crystal; space group; system; method; remark; result; measured
Al4PAs2Sb; No. 111; Ge replacing P, 1 in every 4 substituted; DFT (r2SCAN); doubtful; substitution energy 2.06 eV; -
TiTaC; -; (11-20)-cut slab, thickness of about 9 Å, with substitution of the outermost Ta by V; DFT (r2SCAN); -; mean density of states in a window of roughly ±0.2 eV centred on E_F 0.727 states/eV per atom; -
alpha-CsCl; No. 221; -; hybrid DFT (HSE06); -; "computed width of the largest electronic gap close to E_F 6.300 eV; computed electronic gap between occupied and empty levels 6.300 eV"; band gap = 8.3 eV (CsCl type, mostly low-temperature values)
β-ZrNCl; -; 2D form, 2 layers thick; DFT (LDA); -; E_vac − E_CBM 5.02 eV; -
gamma-LiAlO2(001) surface; -; 9.4 Å thick; DFT (r2SCAN); -; computed minimum direct band gap 4.491 eV; -
VMoPt4(100) surface; No. 12; 8.4 Å thick; DFT-PBE; -; computed band gap 0.00 eV; -
ScCu2InO4; P-3m1; neutral Cu-on-In antisite, under -1% of biaxial strain in the (0001) plane, 32-atom cell, from the pure elements; optB88-vdW; doubtful: it includes the strain energy of another functional's geometry; formation energy 2.43 eV; -
ZrSnSe4; No. 10; 2D form, 2 layers thick; DFT (LDA); -; cleavage energy 0.32 J/m^2; -
SnGe5; No. 156; Ga replacing Sn, 1 in every 4 substituted; DFT-PBE; -; "unit cell dimension a 4.149 angstrom; cell parameter along the c axis 10.22 angstrom; mean distance between the dopant and its 4 nearest neighbours 2.480 angstrom; volumetric strain based on volume per atom -2.083 %"; -
Sc2InGaN4(010) surface; No. 11; 4.7 Å thick; DFT (r2SCAN); doubtful: it includes the strain energy of another functional's geometry; surface energy 2.37 J/m^2; -
fluorite-type CoSi2(111) surface; No. 225; 18.4 Å thick; DFT (LDA); doubtful: it includes the strain energy of another functional's geometry; surface energy 1.82 J/m^2; -
BN; P-6m2; sheet, 1 layer; DFT (r2SCAN); -; computed band gap 5.23 eV; BN (P-6m2): optical gap = 6.15 eV (nanostructure, 1 layer, 4 K, deep-UV reflectance contrast)
Sb2AsS2(110) surface; No. 12; 14.7 Å thick; DFT (r2SCAN); -; computed minimum direct band gap 0.607 eV; -
YNbSe4; No. 10; -; DFT (LDA); -; mean density of states in a window of roughly ±0.4 eV centred on E_F 0.263 states/eV per atom; -
WTeMo2O12; Imm2; -; DFT (r2SCAN); -; computed band gap 1.43 eV; -
Ti5NbN6; No. 164; C replacing N (site 2 of 3), 4.17% C doping; DFT (r2SCAN); -; mean density of states in a window of roughly ±0.4 eV centred on E_F 0.403 states/eV per atom; -
Li4PCl; R-3m; (11-20) surface, 8.4 Å film; DFT-PBEsol; -; ionization energy 3.98 eV; -
ordered LiMg0.75Hg0.25; No. 229; -; DFT-PBE; -; "ρ_calc 3.244 g/cm3; average nearest-neighbour interatomic distance 2.926 angstrom; unit cell dimension a 6.756 angstrom; mean separation ⟨d⟩ between mercury and its 8 closest neighbors 2.926 angstrom; mean separation ⟨d⟩ between magnesium and its 8 closest neighbors 2.926 angstrom"; -
elpasolite K2LiAlF6; -; -; DFT-PBE; -; ε_s 8.9; -
Al3P2As(11-20) surface; No. 156; 9.8 Å thick; PET-MAD-S 1.6 (machine-learned potential); -; surface energy 0.93 J/m^2; -
RuC2; No. 59; neutral C-site vacancy, 24-atom simulation cell; DFT-PBEsol; -; mean density of states in a window of roughly ±0.4 eV centred on E_F 0.468 states/eV per atom; -
ZrNbCN; No. 123; +3.6% biaxial strain in the (001) plane, indexed on the ordered cell; DFT-PBEsol; -; "unit cell dimension a 3.290 angstrom; cell parameter along the c axis 4.471 angstrom"; -
1T-NiTe2(10-10) surface; No. 164; 16.6 Å thick; SevenNet-l3i5 (machine-learned potential); -; surface energy 0.34 J/m^2; -
NbSSe; P3m1; sheet, 4 layers; PBE+D3(BJ); doubtful; work function φ 4.90 eV; -